Relaxed structures from a DFT study of I on Te's site in MoTe2 (P63/mmc)

They can include metastable forms and reference structures, such as a clean host or a free molecule. Learned potentials proposed many of the starting structures, and made any amorphous part.

A periodic cell (IMo18Te35, charge +1), relaxed in r2SCAN+rVV10 with forces of up to 0.20 eV/Å left:
54
Lattice="10.6266 0 0 5.3133 9.2029 0 0 0 14.1809" pbc="T T T"
Te 1.776 1.02 1.752
Te 5.317 1.021 1.754
Te 8.858 1.02 1.752
Te 3.546 4.089 1.753
Te 7.087 4.089 1.753
Te 10.63 4.09 1.752
Te 5.317 7.156 1.753
Te 8.859 7.157 1.754
Te 12.401 7.157 1.754
Mo 3.541 2.039 3.545
Mo 7.082 2.04 3.545
Mo 10.625 2.039 3.541
Mo 5.311 5.106 3.546
Mo 8.853 5.106 3.545
Mo 12.396 5.106 3.545
Mo 7.082 8.173 3.545
Mo 10.624 8.174 3.546
Mo 14.167 8.173 3.546
Te 1.774 1.021 5.333
Te 5.317 1.022 5.337
Te 8.86 1.021 5.332
Te 3.546 4.089 5.337
Te 7.088 4.088 5.338
Te 10.63 4.088 5.334
Te 5.317 7.156 5.337
Te 8.858 7.156 5.338
Te 12.402 7.156 5.337
Te 3.556 2.043 8.837
Te 7.066 2.042 8.838
I 10.623 2.039 8.841
Te 5.313 5.109 8.849
Te 8.846 5.124 8.829
Te 12.405 5.121 8.835
Te 7.091 8.162 8.83
Te 10.626 8.178 8.829
Te 14.16 8.16 8.836
Mo 1.785 1.016 10.624
Mo 5.315 1.019 10.63
Mo 8.845 1.013 10.626
Mo 3.536 4.085 10.64
Mo 7.104 4.086 10.637
Mo 10.629 4.104 10.624
Mo 5.319 7.173 10.637
Mo 8.864 7.16 10.63
Mo 12.397 7.159 10.63
Te 3.536 2.033 12.432
Te 7.085 2.034 12.429
Te 10.623 2.039 12.418
Te 5.315 5.11 12.425
Te 8.864 5.111 12.432
Te 12.387 5.108 12.432
Te 7.091 8.181 12.431
Te 10.625 8.175 12.433
Te 14.162 8.18 12.43

A periodic cell (IMo18Te35, charge -1), relaxed in r2SCAN+rVV10 with forces of up to 0.15 eV/Å left:
54
Lattice="10.6266 0 0 5.3133 9.2029 0 0 0 14.1809" pbc="T T T"
Te 1.771 1.016 1.749
Te 8.854 1.019 1.749
Te 5.316 1.018 1.756
Te 3.538 4.089 1.761
Te 7.084 4.088 1.755
Te 10.629 4.088 1.763
Te 5.315 7.154 1.764
Te 8.857 7.156 1.76
Te 12.401 7.16 1.753
Mo 3.536 2.032 3.55
Mo 10.624 2.028 3.548
Mo 7.085 2.042 3.552
Mo 5.311 5.098 3.554
Mo 8.849 5.107 3.554
Mo 12.395 5.123 3.556
Mo 7.085 8.184 3.554
Mo 10.633 8.173 3.553
Mo 14.162 8.18 3.552
Te 1.773 1.021 5.349
Te 5.319 1.02 5.348
Te 3.539 4.083 5.346
Te 7.088 4.085 5.35
Te 10.629 4.083 5.344
Te 5.316 7.153 5.345
Te 8.86 7.156 5.349
Te 8.858 1.022 5.351
Te 12.404 7.163 5.355
Te 7.089 2.024 8.85
Te 5.351 5.104 8.841
Te 8.841 5.121 8.82
Te 12.433 5.144 8.831
Te 7.092 8.096 8.759
Te 3.532 2.038 8.91
I 10.69 2.057 8.861
Te 10.618 8.163 8.854
Te 14.186 8.163 8.86
Mo 1.812 0.788 10.648
Mo 5.338 0.999 10.645
Mo 8.867 1.013 10.639
Mo 7.119 4.079 10.644
Mo 3.578 4.173 10.644
Mo 10.637 4.211 10.637
Mo 5.383 7.149 10.645
Mo 8.805 7.139 10.64
Mo 12.407 7.145 10.64
Te 3.518 2.039 12.388
Te 7.11 2.02 12.44
Te 10.702 2.055 12.374
Te 5.354 5.105 12.45
Te 10.623 8.161 12.434
Te 14.19 8.177 12.423
Te 8.861 5.112 12.454
Te 12.422 5.125 12.454
Te 7.102 8.11 12.522

A periodic cell (IMo18Te35, charge -1, atomic moments summing to 1.9 μB), relaxed in r2SCAN+rVV10 with forces of up to 0.12 eV/Å left:
54
Lattice="10.6266 0 0 5.3133 9.2029 0 0 0 14.1809" pbc="T T T"
Te 1.775 1.019 1.744
Te 5.316 1.019 1.746
Te 8.858 1.02 1.742
Te 3.541 4.087 1.748
Te 12.401 7.156 1.75
Te 7.086 4.087 1.752
Te 10.63 4.089 1.75
Te 5.314 7.156 1.755
Te 8.858 7.157 1.752
Mo 3.541 2.038 3.543
Mo 7.086 2.036 3.544
Mo 10.625 2.035 3.539
Mo 5.309 5.102 3.545
Mo 8.854 5.108 3.545
Mo 12.397 5.109 3.547
Mo 7.084 8.178 3.546
Mo 10.628 8.176 3.546
Mo 14.166 8.181 3.545
Te 1.775 1.022 5.337
Te 5.316 1.021 5.342
Te 8.861 1.023 5.34
Te 3.542 4.085 5.34
Te 7.088 4.085 5.338
Te 10.629 4.085 5.337
Te 5.315 7.154 5.338
Te 8.859 7.157 5.339
Te 12.402 7.157 5.344
I 10.645 2.061 8.826
Te 5.321 5.119 8.825
Te 8.82 5.14 8.803
Te 7.081 8.13 8.8
Te 10.618 8.173 8.845
Te 14.164 8.152 8.823
Te 3.548 2.042 8.872
Te 7.089 2.04 8.862
Te 12.408 5.125 8.852
Mo 1.815 0.891 10.638
Mo 8.839 0.945 10.638
Mo 5.325 1.003 10.634
Mo 3.587 4.133 10.633
Mo 7.089 4.127 10.633
Mo 10.572 4.227 10.639
Mo 8.832 7.148 10.632
Mo 5.32 7.154 10.634
Mo 12.399 7.167 10.632
Te 3.535 2.046 12.405
Te 7.1 2.042 12.413
Te 10.647 2.065 12.372
Te 5.324 5.118 12.444
Te 12.404 5.114 12.422
Te 10.618 8.172 12.425
Te 14.167 8.165 12.446
Te 8.828 5.133 12.458
Te 7.083 8.143 12.463

A periodic cell (IMo18Te35, charge -3), relaxed in r2SCAN+rVV10:
54
Lattice="10.6266 0 0 5.3133 9.2029 0 0 0 14.1809" pbc="T T T"
Te 8.852 1.021 1.719
Te 3.533 4.084 1.74
Te 8.862 7.166 1.742
Te 12.395 7.159 1.742
Te 1.776 1.02 1.754
Te 5.318 1.016 1.763
Te 7.087 4.082 1.76
Te 10.636 4.093 1.778
Te 5.309 7.156 1.789
Mo 3.54 2.05 3.552
Mo 7.12 2.027 3.556
Mo 10.591 2.006 3.55
Mo 5.3 5.068 3.556
Mo 8.846 5.13 3.552
Mo 12.424 5.132 3.558
Mo 7.11 8.178 3.559
Mo 10.627 8.156 3.557
Mo 14.132 8.217 3.553
Te 1.775 1.025 5.348
Te 5.315 1.016 5.348
Te 7.093 4.081 5.349
Te 10.634 4.088 5.331
Te 5.304 7.152 5.323
Te 8.854 1.021 5.385
Te 3.532 4.079 5.371
Te 8.864 7.157 5.372
Te 12.397 7.16 5.374
Te 7.104 8.111 8.738
Te 7.095 2.01 8.826
Te 8.826 5.128 8.753
Te 14.17 8.173 8.835
Te 3.556 2.043 8.874
I 10.706 2.061 8.883
Te 5.378 5.123 8.884
Te 12.427 5.112 8.856
Te 10.606 8.15 8.886
Mo 1.879 0.781 10.644
Mo 5.339 1.035 10.64
Mo 8.819 0.987 10.644
Mo 7.195 4.047 10.642
Mo 3.605 4.124 10.637
Mo 10.527 4.268 10.637
Mo 8.748 7.088 10.639
Mo 12.435 7.137 10.641
Mo 5.378 7.238 10.642
Te 10.701 2.064 12.339
Te 3.54 2.044 12.413
Te 5.377 5.122 12.399
Te 12.42 5.089 12.426
Te 10.61 8.149 12.401
Te 14.174 8.178 12.45
Te 7.105 2.004 12.461
Te 8.841 5.122 12.513
Te 7.107 8.124 12.54

A periodic cell (IMo18Te35, charge -2, atomic moments summing to 0.9 μB), relaxed in r2SCAN+rVV10 with forces of up to 0.16 eV/Å left:
54
Lattice="10.6266 0 0 5.3133 9.2029 0 0 0 14.1809" pbc="T T T"
Te 1.771 1.019 1.746
Te 8.853 1.02 1.737
Te 12.404 7.165 1.749
Te 5.32 1.02 1.753
Te 3.537 4.085 1.768
Te 7.083 4.082 1.758
Te 10.628 4.084 1.772
Te 5.314 7.155 1.768
Te 8.861 7.157 1.764
Mo 10.613 2.012 3.547
Mo 3.541 2.018 3.551
Mo 7.093 2.031 3.551
Mo 5.309 5.093 3.554
Mo 8.844 5.107 3.553
Mo 12.387 5.13 3.555
Mo 7.092 8.194 3.553
Mo 10.644 8.184 3.554
Mo 14.158 8.199 3.551
Te 1.772 1.022 5.349
Te 3.539 4.081 5.34
Te 7.085 4.081 5.349
Te 10.628 4.08 5.333
Te 5.314 7.154 5.337
Te 8.863 7.156 5.344
Te 5.321 1.023 5.351
Te 8.855 1.023 5.36
Te 12.408 7.167 5.359
Te 7.099 2.025 8.848
Te 5.359 5.111 8.838
Te 8.838 5.128 8.82
Te 12.427 5.124 8.847
Te 7.096 8.106 8.764
Te 3.549 2.04 8.908
I 10.676 2.048 8.852
Te 10.623 8.162 8.86
Te 14.183 8.158 8.857
Mo 1.819 0.805 10.645
Mo 5.354 0.999 10.644
Mo 8.838 0.981 10.65
Mo 7.118 4.082 10.643
Mo 3.603 4.167 10.64
Mo 10.606 4.222 10.646
Mo 8.805 7.147 10.641
Mo 12.407 7.138 10.642
Mo 5.384 7.16 10.643
Te 3.533 2.044 12.389
Te 7.108 2.024 12.448
Te 10.682 2.051 12.374
Te 5.359 5.11 12.447
Te 12.422 5.108 12.44
Te 10.626 8.16 12.431
Te 14.188 8.165 12.431
Te 8.849 5.12 12.458
Te 7.101 8.12 12.515

A periodic cell (IMo18Te35, atomic moments summing to 0.9 μB), relaxed in r2SCAN+rVV10:
54
Lattice="10.6266 0 0 5.3133 9.2029 0 0 0 14.1809" pbc="T T T"
Te 1.774 1.019 1.754
Te 5.314 1.021 1.757
Te 8.857 1.02 1.755
Te 3.543 4.089 1.759
Te 7.085 4.087 1.757
Te 10.629 4.089 1.759
Te 5.314 7.154 1.762
Te 8.859 7.156 1.762
Te 12.4 7.158 1.756
Mo 10.627 2.036 3.548
Mo 3.538 2.038 3.551
Mo 7.084 2.041 3.552
Mo 5.313 5.102 3.553
Mo 8.851 5.105 3.552
Mo 12.397 5.112 3.553
Mo 7.083 8.177 3.553
Mo 10.628 8.175 3.552
Mo 14.164 8.176 3.552
Te 1.773 1.021 5.345
Te 5.315 1.022 5.345
Te 8.859 1.022 5.344
Te 3.543 4.086 5.345
Te 7.087 4.085 5.347
Te 10.629 4.086 5.341
Te 5.313 7.154 5.343
Te 8.859 7.155 5.344
Te 12.4 7.159 5.348
Te 7.093 2.026 8.845
Te 5.342 5.097 8.847
Te 8.851 5.116 8.831
Te 12.427 5.137 8.834
Te 7.095 8.102 8.784
Te 3.549 2.04 8.893
I 10.68 2.052 8.858
Te 10.622 8.171 8.856
Te 14.184 8.162 8.859
Mo 1.819 0.839 10.648
Mo 5.345 1.013 10.644
Mo 8.864 1.012 10.638
Mo 7.119 4.066 10.646
Mo 3.561 4.152 10.646
Mo 10.636 4.186 10.642
Mo 5.36 7.148 10.645
Mo 8.829 7.142 10.64
Mo 12.405 7.151 10.64
Te 3.535 2.042 12.406
Te 7.113 2.019 12.445
Te 10.69 2.047 12.389
Te 5.344 5.097 12.445
Te 10.624 8.168 12.431
Te 14.186 8.176 12.425
Te 8.865 5.108 12.45
Te 12.417 5.123 12.454
Te 7.099 8.116 12.498

A periodic cell (IMo38Te75, charge +1), relaxed in r2SCAN+rVV10:
114
Lattice="-12.3977 -9.2029 0 -14.1688 6.1353 0 -7.0844 0 -14.1809" pbc="T T T"
Te -17.709 -8.181 -12.438
Te -26.567 -5.114 -12.435
Te -23.025 -5.113 -12.436
Te -19.483 -5.112 -12.438
Te -15.939 -5.112 -12.436
Te -28.337 -2.045 -12.436
Te -24.797 -2.045 -12.435
Te -21.254 -2.044 -12.436
Te -17.71 -2.045 -12.436
Te -14.169 -2.045 -12.435
Te -10.626 -2.045 -12.435
Te -26.567 1.024 -12.435
Te -23.025 1.023 -12.435
Te -19.482 1.023 -12.435
Te -15.94 1.023 -12.434
Te -12.398 1.022 -12.434
Te -8.856 1.022 -12.438
Te -21.253 4.089 -12.436
Te -17.709 4.088 -12.435
Mo -19.482 -7.158 -10.645
Mo -15.939 -7.157 -10.64
Mo -28.338 -4.09 -10.639
Mo -24.797 -4.09 -10.639
Mo -21.255 -4.09 -10.64
Mo -17.711 -4.091 -10.64
Mo -14.169 -4.09 -10.639
Mo -26.568 -1.022 -10.639
Mo -23.026 -1.022 -10.64
Mo -19.483 -1.023 -10.64
Mo -15.94 -1.023 -10.638
Mo -12.398 -1.023 -10.639
Mo -8.855 -1.023 -10.64
Mo -24.796 2.045 -10.639
Mo -21.254 2.045 -10.639
Mo -17.711 2.044 -10.638
Mo -14.169 2.045 -10.637
Mo -10.628 2.046 -10.64
Mo -19.482 5.112 -10.64
Te -17.71 -8.179 -8.848
Te -23.025 -5.112 -8.843
Te -19.483 -5.113 -8.848
Te -15.94 -5.113 -8.844
Te -12.397 -5.112 -8.843
Te -28.338 -2.045 -8.843
Te -24.797 -2.045 -8.844
Te -21.255 -2.044 -8.845
Te -17.712 -2.046 -8.844
Te -14.169 -2.046 -8.842
Te -10.626 -2.045 -8.844
Te -23.024 1.022 -8.842
Te -19.482 1.021 -8.843
Te -15.94 1.022 -8.842
Te -12.397 1.021 -8.842
Te -8.854 1.023 -8.848
Te -21.252 4.09 -8.844
Te -17.711 4.09 -8.843
Te -14.169 4.09 -8.843
I -19.482 -7.159 -5.372
Te -21.265 -4.068 -5.352
Te -17.703 -4.069 -5.35
Te -5.301 -1.041 -5.35
Te -10.652 2.042 -5.351
Te -15.915 -7.161 -5.35
Te -12.391 -7.161 -5.343
Te -24.79 -4.092 -5.342
Te -14.177 -4.093 -5.341
Te -10.636 -4.096 -5.343
Te -23.029 -1.014 -5.344
Te -19.484 -1.01 -5.347
Te -15.94 -1.017 -5.343
Te -12.41 -1.031 -5.344
Te -8.873 -1.044 -5.35
Te -17.709 2.042 -5.344
Te -14.175 2.044 -5.343
Te -21.257 2.051 -5.341
Te -15.93 5.108 -5.345
Mo -19.484 -5.097 -3.564
Mo -21.255 -2.038 -3.55
Mo -8.871 1.014 -3.563
Mo -5.3 1.015 -3.562
Mo -14.163 -8.184 -3.548
Mo -23.012 -5.121 -3.549
Mo -15.955 -5.121 -3.548
Mo -12.403 -5.117 -3.544
Mo -8.86 -5.108 -3.544
Mo -24.791 -2.046 -3.545
Mo -17.714 -2.038 -3.55
Mo -14.177 -2.048 -3.544
Mo -10.635 -2.049 -3.548
Mo -7.086 -2.03 -3.548
Mo -19.483 1.029 -3.546
Mo -15.941 1.023 -3.543
Mo -12.404 1.018 -3.549
Mo -17.706 4.088 -3.549
Mo -14.164 4.086 -3.545
Te -15.944 -7.167 -1.755
Te -24.787 -4.095 -1.751
Te -21.245 -4.087 -1.756
Te -17.725 -4.088 -1.756
Te -7.087 -4.081 -1.751
Te -8.864 -1.015 -1.756
Te -5.307 -1.015 -1.755
Te -10.625 2.034 -1.756
Te -7.086 2.045 -1.775
Te -12.396 -7.161 -1.747
Te -14.179 -4.097 -1.75
Te -10.633 -4.091 -1.747
Te -23.025 -1.019 -1.747
Te -19.486 -1.015 -1.75
Te -15.946 -1.022 -1.746
Te -12.406 -1.027 -1.748
Te -17.712 2.048 -1.747
Te -14.169 2.043 -1.746
Te -15.935 5.11 -1.748

A periodic cell (IMo38Te75, charge -1, atomic moments summing to 1.8 μB), relaxed in r2SCAN+rVV10:
114
Lattice="-12.3977 -9.2029 0 -14.1688 6.1353 0 -7.0844 0 -14.1809" pbc="T T T"
Te -17.711 -8.181 -12.435
Te -26.568 -5.114 -12.438
Te -23.025 -5.113 -12.435
Te -19.482 -5.112 -12.434
Te -15.94 -5.113 -12.432
Te -28.338 -2.043 -12.435
Te -24.798 -2.043 -12.436
Te -21.254 -2.044 -12.437
Te -17.71 -2.047 -12.435
Te -14.167 -2.048 -12.432
Te -10.624 -2.045 -12.434
Te -26.568 1.023 -12.434
Te -23.025 1.022 -12.438
Te -19.48 1.022 -12.44
Te -15.937 1.023 -12.44
Te -12.399 1.023 -12.439
Te -8.858 1.021 -12.439
Te -21.254 4.09 -12.436
Te -17.71 4.087 -12.437
Mo -19.485 -7.16 -10.641
Mo -15.94 -7.158 -10.635
Mo -28.337 -4.089 -10.639
Mo -24.798 -4.089 -10.639
Mo -21.255 -4.087 -10.637
Mo -17.71 -4.089 -10.634
Mo -14.168 -4.092 -10.633
Mo -26.568 -1.021 -10.636
Mo -23.026 -1.021 -10.639
Mo -19.482 -1.022 -10.639
Mo -15.94 -1.021 -10.639
Mo -12.397 -1.02 -10.638
Mo -8.854 -1.022 -10.636
Mo -24.795 2.044 -10.638
Mo -21.252 2.043 -10.641
Mo -17.71 2.042 -10.639
Mo -14.168 2.044 -10.637
Mo -10.628 2.042 -10.638
Mo -19.482 5.111 -10.638
Te -17.713 -8.181 -8.841
Te -23.028 -5.114 -8.841
Te -19.484 -5.113 -8.842
Te -15.94 -5.114 -8.835
Te -12.395 -5.113 -8.836
Te -28.339 -2.046 -8.836
Te -24.797 -2.045 -8.84
Te -21.255 -2.041 -8.84
Te -17.71 -2.042 -8.839
Te -14.168 -2.043 -8.838
Te -10.628 -2.046 -8.841
Te -23.023 1.022 -8.84
Te -19.481 1.021 -8.841
Te -15.939 1.022 -8.84
Te -12.396 1.022 -8.836
Te -8.857 1.023 -8.839
Te -21.252 4.086 -8.842
Te -17.709 4.088 -8.842
Te -14.17 4.09 -8.84
Te -14.156 -4.077 -5.355
Te -21.294 -4.038 -5.376
Te -17.685 -4.044 -5.362
Te -8.853 -1.097 -5.4
Te -5.319 -1.096 -5.394
Te -15.953 -7.155 -5.305
Te -12.416 -7.156 -5.342
I -19.485 -7.129 -5.348
Te -24.826 -4.076 -5.346
Te -10.639 -4.105 -5.335
Te -23.046 -1.02 -5.334
Te -19.484 -1.023 -5.341
Te -15.922 -1.013 -5.329
Te -12.381 -1.017 -5.33
Te -21.257 2.024 -5.329
Te -17.702 2.024 -5.337
Te -14.164 2.05 -5.345
Te -10.615 2.051 -5.296
Te -15.958 5.107 -5.328
Mo -5.298 0.863 -3.551
Mo -14.171 -8.181 -3.54
Mo -15.923 -5.051 -3.547
Mo -12.416 -5.114 -3.539
Mo -8.872 -5.122 -3.539
Mo -23.041 -5.036 -3.547
Mo -19.503 -4.934 -3.549
Mo -14.147 -2.053 -3.539
Mo -10.595 -2.059 -3.545
Mo -7.089 -2.05 -3.547
Mo -24.826 -2.042 -3.538
Mo -21.267 -2.037 -3.544
Mo -17.704 -2.033 -3.544
Mo -8.869 0.852 -3.55
Mo -19.475 1.007 -3.541
Mo -15.92 1.031 -3.537
Mo -12.408 1.031 -3.539
Mo -17.744 4.069 -3.546
Mo -14.177 4.083 -3.539
Te -15.983 -7.151 -1.781
Te -7.086 -4.107 -1.755
Te -12.377 -1.017 -1.751
Te -10.586 2.057 -1.787
Te -7.088 2.073 -1.837
Te -15.961 5.108 -1.754
Te -12.422 -7.156 -1.735
Te -24.819 -4.08 -1.735
Te -21.282 -4.058 -1.719
Te -17.696 -4.064 -1.731
Te -14.162 -4.081 -1.728
Te -10.637 -4.099 -1.745
Te -8.85 -1.072 -1.701
Te -5.321 -1.07 -1.706
Te -23.041 -1.025 -1.744
Te -19.484 -1.027 -1.744
Te -15.927 -1.019 -1.749
Te -17.706 2.031 -1.744
Te -14.159 2.05 -1.729

A periodic cell (IMo38Te75, atomic moments summing to 0.9 μB), relaxed in r2SCAN+rVV10:
114
Lattice="-12.3977 -9.2029 0 -14.1688 6.1353 0 -7.0844 0 -14.1809" pbc="T T T"
Te -17.711 -8.182 -12.434
Te -26.568 -5.113 -12.433
Te -23.027 -5.112 -12.434
Te -19.483 -5.111 -12.434
Te -15.94 -5.113 -12.431
Te -28.338 -2.044 -12.432
Te -24.799 -2.043 -12.432
Te -21.257 -2.044 -12.433
Te -17.711 -2.045 -12.433
Te -14.172 -2.047 -12.431
Te -10.625 -2.046 -12.431
Te -26.569 1.024 -12.431
Te -23.027 1.023 -12.433
Te -19.483 1.023 -12.432
Te -15.939 1.024 -12.433
Te -12.399 1.023 -12.433
Te -8.86 1.023 -12.437
Te -21.255 4.09 -12.432
Te -17.712 4.088 -12.432
Mo -19.485 -7.159 -10.642
Mo -15.941 -7.158 -10.635
Mo -28.339 -4.09 -10.637
Mo -24.799 -4.089 -10.637
Mo -21.257 -4.089 -10.637
Mo -17.712 -4.089 -10.636
Mo -14.17 -4.091 -10.633
Mo -26.569 -1.022 -10.634
Mo -23.028 -1.021 -10.636
Mo -19.484 -1.023 -10.637
Mo -15.942 -1.022 -10.636
Mo -12.399 -1.023 -10.637
Mo -8.856 -1.021 -10.636
Mo -24.797 2.045 -10.634
Mo -21.255 2.044 -10.636
Mo -17.712 2.043 -10.636
Mo -14.17 2.045 -10.635
Mo -10.628 2.045 -10.637
Mo -19.484 5.111 -10.635
Te -17.714 -8.179 -8.843
Te -23.028 -5.112 -8.841
Te -19.484 -5.113 -8.845
Te -15.942 -5.113 -8.838
Te -12.398 -5.112 -8.837
Te -28.34 -2.045 -8.837
Te -24.799 -2.045 -8.839
Te -21.256 -2.043 -8.841
Te -17.713 -2.044 -8.839
Te -14.17 -2.044 -8.839
Te -10.627 -2.044 -8.84
Te -23.025 1.022 -8.838
Te -19.483 1.021 -8.84
Te -15.941 1.023 -8.84
Te -12.398 1.021 -8.84
Te -8.856 1.024 -8.842
Te -21.256 4.089 -8.84
Te -17.711 4.088 -8.841
Te -14.17 4.091 -8.84
Te -21.276 -4.063 -5.371
Te -14.147 -4.085 -5.351
Te -5.296 -1.107 -5.398
Te -15.925 -7.164 -5.303
Te -12.392 -7.165 -5.339
I -19.441 -7.147 -5.347
Te -24.79 -4.1 -5.327
Te -17.69 -4.061 -5.345
Te -10.626 -4.1 -5.338
Te -23.031 -1.02 -5.342
Te -19.485 -1.025 -5.341
Te -15.924 -1.03 -5.333
Te -12.385 -1.027 -5.338
Te -8.847 -1.047 -5.344
Te -21.253 2.032 -5.335
Te -17.696 2.017 -5.336
Te -14.161 2.034 -5.342
Te -10.628 2.039 -5.349
Te -15.937 5.098 -5.334
Mo -19.513 -5.012 -3.553
Mo -8.858 1.007 -3.56
Mo -14.144 -8.196 -3.54
Mo -22.994 -5.126 -3.545
Mo -15.918 -5.06 -3.545
Mo -12.396 -5.119 -3.539
Mo -8.858 -5.121 -3.54
Mo -21.268 -2.05 -3.546
Mo -14.146 -2.055 -3.54
Mo -10.613 -2.051 -3.545
Mo -24.791 -2.044 -3.54
Mo -17.712 -2.041 -3.544
Mo -7.06 -2.047 -3.545
Mo -5.274 0.849 -3.549
Mo -19.476 1.011 -3.542
Mo -15.921 1.01 -3.538
Mo -12.383 1.023 -3.544
Mo -17.723 4.065 -3.546
Mo -14.167 4.068 -3.54
Te -15.952 -7.16 -1.779
Te -24.786 -4.103 -1.757
Te -7.081 -4.099 -1.751
Te -8.84 -1.018 -1.754
Te -10.598 2.032 -1.75
Te -7.033 2.055 -1.81
Te -12.395 -7.164 -1.739
Te -21.257 -4.078 -1.727
Te -17.704 -4.082 -1.747
Te -14.153 -4.089 -1.732
Te -10.623 -4.094 -1.744
Te -5.297 -1.082 -1.7
Te -23.027 -1.025 -1.741
Te -19.485 -1.029 -1.747
Te -15.93 -1.035 -1.746
Te -12.381 -1.025 -1.746
Te -17.7 2.023 -1.746
Te -14.155 2.033 -1.738
Te -15.94 5.097 -1.749

A periodic cell (IMo18Te35, charge +1), relaxed in HSE06 with forces of up to 0.13 eV/Å left:
54
Lattice="10.6266 0 0 5.3133 9.2029 0 0 0 14.1809" pbc="T T T"
Te 1.776 1.019 1.774
Te 5.316 1.02 1.775
Te 8.857 1.02 1.774
Te 3.545 4.088 1.774
Te 7.086 4.089 1.774
Te 10.629 4.089 1.774
Te 5.316 7.156 1.775
Te 8.858 7.156 1.776
Te 12.4 7.156 1.776
Mo 3.541 2.04 3.545
Mo 7.083 2.04 3.545
Mo 10.626 2.039 3.541
Mo 5.312 5.106 3.546
Mo 8.853 5.106 3.545
Mo 12.397 5.106 3.545
Mo 7.083 8.174 3.545
Mo 10.625 8.174 3.546
Mo 14.168 8.173 3.546
Te 1.773 1.021 5.311
Te 5.316 1.021 5.315
Te 8.859 1.021 5.311
Te 3.545 4.088 5.316
Te 7.087 4.088 5.316
Te 10.629 4.087 5.312
Te 5.316 7.155 5.316
Te 8.857 7.155 5.316
Te 12.401 7.155 5.316
Te 3.557 2.043 8.858
Te 7.067 2.043 8.86
I 10.624 2.04 8.863
Te 5.314 5.109 8.871
Te 8.847 5.125 8.851
Te 12.406 5.122 8.856
Te 7.093 8.163 8.851
Te 10.627 8.178 8.851
Te 14.161 8.161 8.857
Mo 1.785 1.015 10.624
Mo 5.314 1.018 10.63
Mo 8.844 1.012 10.626
Mo 3.535 4.085 10.64
Mo 7.103 4.086 10.637
Mo 10.629 4.103 10.624
Mo 5.319 7.173 10.637
Mo 8.863 7.159 10.63
Mo 12.396 7.158 10.63
Te 3.537 2.033 12.41
Te 7.086 2.034 12.407
Te 10.624 2.039 12.396
Te 5.316 5.111 12.403
Te 8.865 5.112 12.41
Te 12.388 5.109 12.411
Te 7.092 8.182 12.409
Te 10.626 8.176 12.411
Te 14.163 8.18 12.408

A periodic cell (IMo18Te35, charge -1, net moment 2 μB), relaxed in HSE06 with forces of up to 0.13 eV/Å left:
54
Lattice="10.6266 0 0 5.3133 9.2029 0 0 0 14.1809" pbc="T T T"
Te 1.774 1.019 1.765
Te 5.317 1.02 1.765
Te 8.858 1.019 1.765
Te 3.544 4.087 1.769
Te 7.086 4.087 1.77
Te 10.628 4.09 1.768
Te 5.316 7.153 1.772
Te 8.86 7.157 1.769
Te 12.399 7.155 1.77
Mo 3.542 2.037 3.541
Mo 7.083 2.037 3.541
Mo 10.625 2.037 3.536
Mo 5.311 5.103 3.544
Mo 8.852 5.109 3.543
Mo 12.397 5.106 3.543
Mo 7.085 8.174 3.542
Mo 10.626 8.176 3.542
Mo 14.167 8.174 3.542
Te 1.773 1.02 5.311
Te 5.317 1.021 5.317
Te 8.859 1.02 5.311
Te 3.545 4.084 5.315
Te 7.087 4.084 5.315
Te 10.628 4.086 5.31
Te 5.316 7.154 5.313
Te 8.86 7.157 5.316
Te 12.4 7.156 5.316
Te 5.31 5.122 8.835
Te 12.437 5.147 8.835
Te 8.812 5.16 8.832
Te 7.068 8.118 8.82
Te 14.169 8.106 8.8
Te 3.542 2.038 8.906
Te 7.107 2.042 8.923
I 10.625 2.085 8.909
Te 10.625 8.176 8.889
Mo 8.862 0.824 10.637
Mo 1.793 0.868 10.636
Mo 5.318 1.019 10.642
Mo 3.579 4.148 10.636
Mo 7.058 4.174 10.635
Mo 10.626 4.297 10.636
Mo 5.299 7.149 10.635
Mo 8.816 7.156 10.635
Mo 12.437 7.154 10.634
Te 10.625 2.085 12.326
Te 3.52 2.045 12.377
Te 7.129 2.05 12.363
Te 5.312 5.122 12.435
Te 8.819 5.148 12.437
Te 12.431 5.134 12.437
Te 7.069 8.133 12.446
Te 10.624 8.173 12.389
Te 14.168 8.12 12.469

A periodic cell (IMo18Te35, net moment 1 μB), relaxed in HSE06 with forces of up to 0.17 eV/Å left:
54
Lattice="10.6266 0 0 5.3133 9.2029 0 0 0 14.1809" pbc="T T T"
Te 1.772 1.02 1.77
Te 5.313 1.022 1.771
Te 8.855 1.021 1.769
Te 3.541 4.09 1.772
Te 7.083 4.089 1.772
Te 10.626 4.091 1.771
Te 5.312 7.156 1.773
Te 8.856 7.157 1.774
Te 12.397 7.158 1.771
Mo 3.538 2.04 3.542
Mo 7.08 2.04 3.542
Mo 10.623 2.039 3.538
Mo 5.308 5.106 3.544
Mo 8.85 5.107 3.543
Mo 12.393 5.109 3.543
Mo 7.079 8.175 3.543
Mo 10.623 8.176 3.543
Mo 14.163 8.175 3.543
Te 1.771 1.022 5.309
Te 5.313 1.022 5.313
Te 8.856 1.022 5.309
Te 3.541 4.088 5.313
Te 7.084 4.088 5.314
Te 10.626 4.088 5.309
Te 5.312 7.156 5.313
Te 8.856 7.157 5.312
Te 12.398 7.158 5.314
Te 8.82 5.129 8.83
Te 7.086 8.113 8.813
Te 3.556 2.037 8.889
Te 7.08 2.034 8.868
I 10.669 2.057 8.87
Te 5.325 5.108 8.851
Te 12.411 5.131 8.87
Te 10.613 8.168 8.863
Te 14.169 8.164 8.869
Mo 1.825 0.874 10.634
Mo 5.33 1.008 10.634
Mo 8.861 1.014 10.624
Mo 3.577 4.124 10.635
Mo 7.094 4.088 10.635
Mo 10.573 4.194 10.632
Mo 8.833 7.142 10.631
Mo 5.331 7.151 10.634
Mo 12.394 7.167 10.632
Te 3.541 2.039 12.387
Te 7.101 2.028 12.4
Te 10.678 2.059 12.357
Te 5.326 5.108 12.419
Te 8.837 5.121 12.432
Te 12.404 5.117 12.402
Te 7.089 8.129 12.45
Te 10.614 8.167 12.405
Te 14.172 8.184 12.397
